DFT results

tetragonal ordered In₀.₅Al₀.₅P in I4̄2d, -1.5% biaxial strain in the (001) plane by HISS+SOC → calculated band gap 2.6 eV; vs observed: In0.5Al0.5P (alloy, F-43m): smallest direct gap 2.69 eV (film, 5 K)
NaCdIrH6 in F-43m by PBEsol → calculated band gap 3.3 eV
rhombohedral CdCN₂ in R3̄m, +0.5% biaxial strain in the (0001) plane by r2SCAN+D3(BJ)-ATM → calculated band gap 2.8 eV
tetragonal BeMg₃Se₄ in I4̄2m, on the lattice of BeMg3S4 by PBEsol → calculated band gap 2.7 eV
orthorhombic LaScS₃ in Cmcm, on the lattice of LaYS3 by HSE06 → calculated band gap 1.5 eV
orthorhombic Mg₃CaO₄ in Cmmm by r²SCAN → calculated band gap 4.9 eV
trigonal CsSrBiBr₆ in P312, -0.8% biaxial strain in the (11-20) plane by PBEsol → calculated band gap 3.6 eV
rhombohedral GaAl₄AsSb₄ in R3m, -3% biaxial strain in the (0001) plane by HSE06 → calculated band gap 0.6 eV
tetragonal MnGeAl in P4/nmm, on the lattice of MnCoAl by HSE12 → calculated band gap 0.0 eV
tetragonal Sc₂FePd in P4/mmm by HISS → calculated band gap 0.0 eV
trigonal In₂Al₄P₃As₃ in P3m1, -2% biaxial strain in the (0001) plane by HSE06 → calculated band gap 1.2 eV
ScGa2AlO6 in C2/m by DD-r2SCANH → calculated band gap 4.5 eV
tetragonal LiSrP in P4/nmm by DD-r2SCANH → calculated band gap 1.7 eV
orthorhombic InAl₂NP₂ in Imm2, +3% biaxial strain in the (001) plane by HSE06 → calculated band gap 1.8 eV
orthorhombic Nb₂HfC₃ in Immm by PBEsol+DMFT → calculated band gap 0.0 eV
Sn2GePb5 in Cmm2, +3% biaxial strain in the (001) plane by HSE03 → calculated band gap 0.0 eV
triclinic CsSeO₄ in P1̄ by HISS → calculated band gap 7.2 eV
rock-salt MgO, +4.5% shear strain between [001] and [110] by HSE06 → calculated band gap 6.4 eV; vs observed: unstrained MgO (rock salt, Fm-3m): band gap 7.7 eV
trigonal HfZr₄S₃Se₇ in P3m1, +1% uniaxial strain along [11-20] by LDA → calculated band gap 0.2 eV
AgGaSe2 in P42/m by DD-RSH-CAM → calculated band gap 4.0 eV; vs observed: AgGaSe2 (I-42d): band gap 1.8 eV
beta-Ga2O3 in C2/m, +2% uniaxial strain along [010] by HSE06 → calculated band gap 4.1 eV; vs observed: unstrained Ga2O3 (C2/m): band gap 4.8 eV (approximate)
cubic ScAgZnAl in F4̄3m by r²SCAN → calculated band gap 0.0 eV
AlIn3P4 in P-43m by PBEsol → calculated band gap 1.2 eV; vs observed: AlIn3P4 (alloy, P63mc): band gap 2.05 eV (nanostructure, 300 K, cathodoluminescence)
rhombohedral Ti₂NbV₃N₆ in R3 by MS-PBEl → calculated band gap 0.0 eV